{"formula": "YPd6Zn5", "sg": "Cmmm", "case": "(010) surface, 6.2 Å film", "xc": "DFT-PBEsol", "γ_surf [J m⁻²]": 1.57}
{"formula": "LiAcSbH", "sg": "#156", "case": "neutral Ac_i center, vs. pure elements, 32 atoms/cell", "xc": "DFT-PBEsol", "formation energy E_f [eV]": 6.35}
{"formula": "Ti6N", "sg": "#162", "case": "C_N center, substitution level 1/4", "xc": "DFT (LDA)", "remark": "doubtful: it includes the strain energy of another functional's geometry", "substitution energy E_sub [eV]": 3.52}
{"formula": "LiBeAs", "sg": "P63mc", "case": "(11-20) surface, 7.7 Å film", "xc": "DFT-HSE06", "valence band maximum below the vacuum level [eV]": 4.33}
{"formula": "Ca2RhPt3", "sg": "#166", "case": "neutral O_i center, vs. pure elements, 24 atoms/cell", "xc": "DFT-PBEsol", "formation energy E_f [eV]": -0.66}
{"formula": "CoPdAu2In", "sg": "P3m1", "xc": "DFT-r2SCAN", "DOS near EF (about ±0.4 eV) [states/eV per atom]": 0.464, "largest on-site spin moment [Bohr magnetons]": 2.142}
{"formula": "half-Heusler ThRhSb", "xc": "DFT-HSE06", "calculated band-gap energy [eV]": 1.21}
{"formula": "ZrTiCuAu3", "sg": "Imm2", "xc": "PET-OMat-S (machine-learned potential)", "isotropic aggregate VS [km s⁻¹]": 1.765, "Debye temperature ΘD from the average sound velocity [K]": 229.1}
{"formula": "AgAt", "sg": "F-43m", "case": "(110) surface, 9.4 Å film", "xc": "DFT-PBEsol", "calculated band-gap energy [eV]": 1.20}
{"formula": "Ag3Al5", "sg": "#99", "case": "neutral Va_Ag center (site 3 of 3), 32-atom simulation cell, Al-rich chemical potentials", "xc": "DFT-PBEsol", "formation energy E_f [eV]": 0.64}
{"formula": "Ba2IrBiO6", "sg": "#2", "xc": "GAM", "DOS near EF (about ±0.4 eV) [states/eV per atom]": 0.367, "spin polarization near the Fermi level [%]": -79.35, "largest on-site spin moment [Bohr magnetons]": 1.104}
{"formula": "anticotunnite Mg2Si (010) surface", "case": "4.2 Å thick film", "xc": "DFT-HSE06", "remark": "doubtful: it includes the strain energy of another functional's geometry", "γ_surf [J m⁻²]": 0.78}
{"formula": "alpha-V2O5 (100) surface", "case": "3.5 Å thick film", "xc": "HSEsol", "calculated minimum vertical band gap [eV]": 4.138, "measured": "bulk V2O5 (Pmmn): smallest direct gap = 2.3 eV (powder, diffuse reflectance)"}
{"formula": "TaRh2Ni", "sg": "#123", "xc": "LDA (VWN)", "DOS near EF (about ±0.4 eV) [states/eV per atom]": 0.679}
{"formula": "NaMg2AlS4", "sg": "I-42m", "case": "(100) surface, 12.0 Å film", "xc": "OFR2", "remark": "doubtful: it includes the strain energy of another functional's geometry", "γ_surf [J m⁻²]": 0.80}
{"formula": "HfTeSCl2", "sg": "#8", "xc": "rev-vdW-DF2", "formation energy per atom [eV atom⁻¹]": -1.36}
{"formula": "NpPd5Al2", "sg": "#139", "case": "In_Al center, with 25% indium", "xc": "DFT-r2SCAN", "remark": "not the ground state; doubtful: the cell isn't fully relaxed", "DOS near EF (about ±0.4 eV) [states/eV per atom]": 0.487, "spin polarization near the Fermi level [%]": 43.17, "total spin moment per cell [Bohr magnetons]": 7.566, "largest on-site spin moment [Bohr magnetons]": 3.726}
{"formula": "RaWF6", "sg": "R-3m", "case": "(11-20) surface, 3.8 Å film", "xc": "N12", "DOS near EF (about ±0.2 eV) [states/eV per atom]": 1.995}
{"formula": "Li2CeN2 (10-11) surface", "sg": "#164", "case": "8.0 Å thick film", "xc": "DFT-PBEsol", "valence band maximum below the vacuum level [eV]": 3.21}
{"formula": "anti-CdI2-type Ta2C", "case": "Ru_Ta center, substitution level 1/18", "xc": "DFT-HSE06", "DOS near EF (about ±0.4 eV) [states/eV per atom]": 0.244}
{"formula": "FeCo5Al6 (010) surface", "sg": "#65", "case": "6.0 Å thick film", "xc": "DFT-HSE06", "remark": "doubtful", "WF [eV]": 4.67}
{"formula": "Ti5VGa6", "sg": "Immm", "case": "(001) surface, 17.5 Å film", "xc": "DFT-PBEsol", "WF [eV]": 4.08}
{"formula": "Rh2NiAl3", "sg": "P4/mmm", "xc": "DFT-HSE06", "V/N [A^3/atom]": 12.7}
{"formula": "Au2Sn (100) surface", "sg": "#139", "case": "13.0 Å thick film", "xc": "r²SCAN+SOC", "remark": "doubtful: it includes the strain energy of another functional's geometry", "γ_surf [J m⁻²]": 0.73}